{"formula": "cubic perovskite TlNiF3", "sg": "Pm-3m", "case": "-2% biaxial strain in the (110) plane", "xc": "MACE-MPA-0 (machine-learned potential)", "volume per atom [Å^3/atom]": 13.9}
{"formula": "NaP3O8", "sg": "C2/m", "case": "under uniaxial strain of -2% in the [001] direction", "xc": "PBEsol", "volume per atom [Å^3/atom]": 11.1}
{"formula": "Sb4MnSe8", "sg": "R-3m", "case": "biaxial ε∥ = +0.8%, (0001) plane", "xc": "r2SCAN", "volume per atom [Å^3/atom]": 26.6}
{"formula": "germanium(II) sulfide", "sg": "Imma", "xc": "rev-vdW-DF2", "volume per atom [Å^3/atom]": 26.6, "experiment": "GeS (Pnma): volume 20.48 Å³/atom (diffraction)"}
{"formula": "TaMoW2Co8", "sg": "P3m1", "xc": "r2SCAN", "volume per atom [Å^3/atom]": 11.9}
{"formula": "Ag2Si3", "sg": "P-3m1", "xc": "r2SCAN", "volume per atom [Å^3/atom]": 18.5}
{"formula": "PuRh3", "sg": "Pm-3m", "xc": "HSE12s", "volume per atom [Å^3/atom]": 15.7, "experiment": "volume 16.51 Å³/atom (diffraction)"}
{"formula": "Ba3Sr3Zn2CdSn3", "sg": "Imm2", "xc": "r2SCAN", "volume per atom [Å^3/atom]": 34.6}
{"formula": "RbCuInF6", "sg": "P312", "xc": "SevenNet-l3i5 (machine-learned potential)", "volume per atom [Å^3/atom]": 18.3}
{"formula": "Ta2Co2Al", "sg": "P4/mbm", "case": "+1.5% biaxial strain in the (001) plane", "xc": "PET-OMat-S (machine-learned potential)", "volume per atom [Å^3/atom]": 14.8}
{"formula": "niobium(IV) sulfide", "sg": "Pa-3", "xc": "r2SCAN+D3(BJ)", "volume per atom [Å^3/atom]": 18.5}
{"formula": "CrFe2Ni9", "sg": "P4/mmm", "xc": "PBEsol", "volume per atom [Å^3/atom]": 10.6}
{"formula": "ordered Ba0.5Sr0.5ZrO3", "sg": "Imm2", "case": "under uniaxial strain of -2% in the [100] direction", "xc": "rigid-ion Morse (force field)", "volume per atom [Å^3/atom]": 14.4}
{"formula": "LiNbPt2", "sg": "P4/mmm", "xc": "PET-OMAD-S (machine-learned potential)", "volume per atom [Å^3/atom]": 14.3}
{"formula": "TlCuTiSe3", "sg": "P2_1/m", "xc": "PBEsol", "volume per atom [Å^3/atom]": 22.0}
{"formula": "PtCu3Al", "sg": "Imm2", "xc": "HSE06", "volume per atom [Å^3/atom]": 13.0}
{"formula": "MgZn5Se6", "sg": "R32", "xc": "MACE-MPA-0 (machine-learned potential)", "volume per atom [Å^3/atom]": 24.2}
{"formula": "Pt5Ag", "sg": "P4/mmm", "case": "biaxial ε∥ = +0.8%, (100) plane", "xc": "r2SCAN", "volume per atom [Å^3/atom]": 15.7}
{"formula": "delta-tungsten mononitride", "xc": "rSCAN", "volume per atom [Å^3/atom]": 10.1, "experiment": "volume 10.23 Å³/atom (diffraction)"}
{"formula": "AuBe5-type UNi5", "case": "biaxial ε∥ = +3%, (001) plane", "xc": "r2SCAN+SOC", "volume per atom [Å^3/atom]": 12.8}
{"formula": "mercury(II) telluride", "sg": "P4_2/mnm", "xc": "PET-OMat-S+D3(BJ) (machine-learned potential)", "volume per atom [Å^3/atom]": 37.3, "experiment": "HgTe (F-43m): volume 33.50 Å³/atom (diffraction)"}
{"formula": "Co2Pd3Fe4", "sg": "C2/m", "xc": "PBEsol", "volume per atom [Å^3/atom]": 12.4}
{"formula": "Li2Ba2AsBi", "sg": "Amm2", "xc": "HSE06", "volume per atom [Å^3/atom]": 30.2}
{"formula": "In5Ga3P4As4", "sg": "Cm", "case": "+1% biaxial strain in the (010) plane", "xc": "r2SCAN", "volume per atom [Å^3/atom]": 25.2}
{"formula": "AgAuGa2Se4", "sg": "I-4", "case": "under uniaxial strain of +0.75% in the [100] direction", "xc": "HSE06", "volume per atom [Å^3/atom]": 24.8}
{"formula": "BaNa2GeSSe3", "sg": "P1", "xc": "SevenNet-l3i5+D3(BJ) (machine-learned potential)", "volume per atom [Å^3/atom]": 25.7}
{"formula": "Cr5Al2C3", "sg": "R-3m", "xc": "r2SCAN", "volume per atom [Å^3/atom]": 11.1}
{"formula": "K2LiMoO3F3", "sg": "R3", "xc": "PBEsol", "volume per atom [Å^3/atom]": 15.0}
{"formula": "trifluorophosphine sulfide", "sg": "Pmn2_1", "case": "under an applied pressure of 8 GPa", "xc": "SevenNet-0+D3(BJ) (machine-learned potential)", "volume per atom [Å^3/atom]": 12.8}
{"formula": "MnSb2O6", "sg": "P-31m", "xc": "r2SCAN", "volume per atom [Å^3/atom]": 12.1, "experiment": "volume 12.16 Å³/atom (298 K, diffraction)"}
{"formula": "TlSe-type In0.5Ga0.5Se", "sg": "I4/mcm", "case": "biaxial ε∥ = +3.6%, (001) plane", "xc": "HSEsol+SOC", "volume per atom [Å^3/atom]": 26.3}
{"formula": "Au3Al", "sg": "Immm", "xc": "optB86b-vdW", "volume per atom [Å^3/atom]": 16.9}